Computed values

| Formula | Symmetry | Case | Method | Remark | Result | measured |
|---|---|---|---|---|---|---|
| tetragonal Sr$_{2}$ZrTiO$_{6}$ | I4/m | (001)-plane biaxial strain: +0.75% | MACE-MPA-0 (machine-learned potential) | - | volume 13 Å³/atom | - |
| MgI2O6 | P21 | +2.25% shear strain between [010] and [001] | DFT-PBE | - | energy relative to the unstrained cell 0.610 meV/atom; shear stress 0.549 GPa | - |
| orthorhombic Cu$_{2}$AuAg | Pmm2 | - | DFT-PBEsol | - | volume 14 Å³/atom | - |
| wurtzite HgTe | - | in the CdTe lattice | PET-OMAD-S (machine-learned potential) | - | shear modulus (Hill average) 10.36 GPa; Young's modulus (Hill average) 28.68 GPa; elastic constant C11 55.84 GPa; elastic constant C12 38.97 GPa; elastic constant C13 28.68 GPa; elastic constant C33 67.25 GPa | unstrained HgTe (F-43m): shear modulus 14.7 GPa, Young's modulus 39.4 GPa (290 K, Hill average from single-crystal stiffnesses) |
| rhombohedral AlNi | R$\bar{3}$m | (0001)-plane biaxial strain: +1.5% | EAM (force field) | - | energy relative to the unstrained cell 4.917 meV/atom; mean in-plane stress, positive in tension 4.101 GPa | - |
| monoclinic InCu$_{7}$O$_{4}$ | C2/m | - | DFT-r2SCAN | - | lattice constant a 6.384 Å; lattice constant b 5.997 Å; lattice constant c 9.062 Å; density 6.063 g/cm³; mean distance to the nearest neighbour 1.890 Å; β of the conventional cell 100.0 ° | - |
| Hf2ZrWC4 | C2/m | - | DFT-PBE | - | mean distance from the W site to its 6 nearest neighbours 2.237 Å | - |
| MoWO6 | P4mm | +1.5% biaxial strain in the (001) plane | WC | - | calculated smallest direct gap 0.160 eV | - |
| ZrSi2N4 | Pm | - | GFN1-xTB (tight binding) | doubtful | mean electron mass 3.00 m_e | - |
| Ge7Si | Pmm2 | +3% biaxial strain in the (100) plane | GFN1-xTB (tight binding) | without LO-TO splitting | top optical phonon 295 cm-1 | - |
| monoclinic AlPS$_{2}$Te$_{2}$ | C2 | (001)-plane biaxial strain: +1.5% | PBE+D3(BJ) | - | lowest optical phonon at the zone centre (negative if imaginary) 46.75 cm⁻¹ | - |
| trigonal TiSiCSn | P3m1 | - | DFT-PBE | - | volume 18 Å³/atom | - |
| In2Sb2SeTe5 | R3m | - | SevenNet-0+D3(BJ) (machine-learned potential) | - | volume 30 Å³/atom | - |
| orthorhombic Ti$_{3}$Zn | Pmm2 | - | PET-OMat-S (machine-learned potential) | - | lowest optical phonon at the zone centre (negative if imaginary) 76.01 cm⁻¹ | - |
| orthorhombic LiBiSCl$_{2}$ | Cmcm | - | SevenNet-l3i5+D3(BJ) (machine-learned potential) | - | shear modulus (Hill average) 17.22 GPa; Young's modulus (Hill average) 43.91 GPa; Poisson's ratio (Hill average) 0.275; longitudinal speed of sound in a polycrystal 3.341 km/s; transverse speed of sound in a polycrystal 1.861 km/s; elastic Debye temperature 222.6 K | - |
| cubic TaCoW$_{2}$ | F$\bar{4}$3m | +3% biaxial strain in (001), no Poisson relaxation | DFT-PBEsol | not the ground state | density of states within about 0.2 eV of the Fermi level 0.719 states/eV per atom; mean Fermi velocity 2.678 10⁵ m/s; spin polarisation near the Fermi level 1.17 %; largest spin moment on one atom 1.343 μB; energy relative to the unstrained cell 44.17 meV/atom; mean in-plane stress, positive in tension 15.10 GPa | - |
| cubic perovskite BaRuO$_{3}$ | Pm$\bar{3}$m | uniaxial [111] strain of +1% | revPBE | - | calculated band gap 0.0 eV | - |
| tetragonal Ba$_{2}$HfO$_{4}$ | I4/mmm | pressure: 12 GPa | HSE06@PBE | - | calculated band gap 4.9 eV | - |
| trigonal MgCd$_{2}$S$_{3}$ | P3m1 | - | SevenNet-l3i5 (machine-learned potential) | - | volume 25 Å³/atom | - |
| PbB2GeO6 | R-3 | -0.5% biaxial strain in the (0001) plane | mBJ | - | calculated smallest direct gap 5.678 eV | - |
| Sr2RuSnO6 | C2/m, no. 12 | +1% uniaxial strain along [100] | DFT-PBEsol | - | net moment 0.2 μB/atom | - |
| tetragonal RuNiCu | I4mm | - | MACE-MPA-0 (machine-learned potential) | - | elastic constant C44 114.8 GPa; Poisson's ratio (Hill average) 0.314; longitudinal speed of sound in a polycrystal 5.477 km/s; transverse speed of sound in a polycrystal 2.850 km/s; elastic Debye temperature 411.6 K | - |
| SnGe3Si8 | P3m1 | - | DFT-PBE | - | lattice constant a 3.979 Å; lattice constant c 19.55 Å; density 3.478 g/cm³; mean distance to the nearest neighbour 2.411 Å; shortest distance from Sn to its first shell of neighbours 2.519 Å; longest distance from Sn to its first shell of neighbours 2.611 Å | - |
| anhydrite (CaSO$_{4}$) | Cmcm | (001)-plane biaxial strain: -1.6% | DFT-r2SCAN | - | mean electron mass 0.52 m_e | - |